According to SevenNet-0 (machine-learned potential), rutile ZnF2 [P42/mnm] has a volume per atom of 12.2 Å3/atom. Experiment gives it a volume of 11.55 Å³/atom (diffraction).
At the DFT (PBEsol) level, CoRuPt2Ni4Si8 [Cm] shows a volume per atom of 12.8 Å3/atom.
At the r2SCAN meta-GGA level, alpha-PbO2-type stannic oxide shows a volume per atom of 11.9 Å3/atom. When SnO2 (P42/mnm) is measured, the volume is 11.91 Å³/atom (diffraction).
At the DFT (PBE) level, Pd₄SnPbGe₂ [Cc, monoclinic] shows a volume per atom of 19.1 Å3/atom.
According to DFT (PBEsol), thallium gallium telluride [I4/mcm, tetragonal] has a volume per atom of 29.3 Å3/atom. As measured, it has a volume of 30.48 Å³/atom (diffraction).
At the rev-vdW-DF2 level, germanium monosulfide [R3m, rhombohedral] shows a volume per atom of 20.5 Å3/atom. As measured, GeS (Pnma) has a volume of 20.48 Å³/atom (diffraction).
According to SevenNet-l3i5 (machine-learned potential), Mg₃ZnSe₃S [P4/mmm, tetragonal] has a volume per atom of 19.9 Å3/atom.
At the PET-OMat-S (machine-learned potential) level, WReO6 [P4/mmm] shows a volume per atom of 14.0 Å3/atom.
According to r2SCAN meta-GGA, TiV₂TaO₈ [Pm, monoclinic] has a volume per atom of 10.6 Å3/atom.
According to r2SCAN meta-GGA, RbAuI₃ [C2/m, monoclinic] has a volume per atom of 42.2 Å3/atom. When it is measured, the volume is 40.85 Å³/atom (295 K, diffraction).
According to SevenNet-0 (machine-learned potential), Bi₃GaO₆ [R3, rhombohedral] has a volume per atom of 14.9 Å3/atom.
At the GFN1-xTB (tight binding) level, Al₂InGa₉N₁₂ [P31m, trigonal] shows a volume per atom of 13.1 Å3/atom.